Calculated properties

According to TM, Zr3CuAl3Ge2 (P-62m, no. 189) has a D(E) averaged from about 0.4 eV below to about 0.4 eV above E_F of 0.370 states/eV per atom.

According to GGA-PBEsol, shandite-type Pd3Tl2S2 has a computed E_gap of 0.00 eV.

According to r²SCAN, Mo3N2(10-11) (R-3c, no. 167) (film thickness 4.2 Å) has a D(E) averaged from about 0.2 eV below to about 0.2 eV above E_F of 0.545 states/eV per atom.

At the r²SCAN level, half-Heusler MgCuSb(110) (film thickness 10.9 Å) shows an electron work function of 4.01 eV.

At the rev-vdW-DF2 level, Ag2BiF8 (C2/m, no. 12) shows a V/N of 15.6 A^3/atom.

According to HISS, Ti at the Bi position in Bi2MoO6 (P42/mnm, no. 136) (substituted fraction x = 1/8) (remark: doubtful) has a computed widest band gap in the vicinity of the Fermi level of 1.900 eV. As measured, undoped Bi2MoO6 (orthorhombic gamma (Aurivillius), Pca21) has a band gap of 2.64 eV (powder, UV-visible diffuse reflectance).

According to LDA, K2IrO4 (C2/m, no. 12) (remark: doubtful: the smearing may have much effect on the result) has a spin polarization P close to the Fermi level of 60.48 % and a largest single-site spin moment (m_max) of 0.358 μB.

According to PET-OMat-S+D3(BJ) (machine-learned potential), Ba2GeBi2 (C2/m, no. 12) has a bulk modulus B of 32 GPa.

According to vdW-DF3-opt1, Ru2Ir3Zn(110) (P4/mmm, no. 123) (film thickness 11.5 Å) has a D(E) averaged from about 0.2 eV below to about 0.2 eV above E_F of 1.000 states/eV per atom.

According to GGA-PBEsol, Ag7Zn2Ga2 (Imm2, no. 44) has a V/N of 16.2 A^3/atom.

According to vdW-DF2, Nb2Pd (Fmmm, no. 69) has a D(E) averaged from about 0.2 eV below to about 0.2 eV above E_F of 0.720 states/eV per atom and an average v_F of 5.100 10⁵ m/s.

At the HISS level, Zr8Au(100) (I4/mmm, no. 139) (film thickness 9.5 Å) shows an electron work function of 3.44 eV.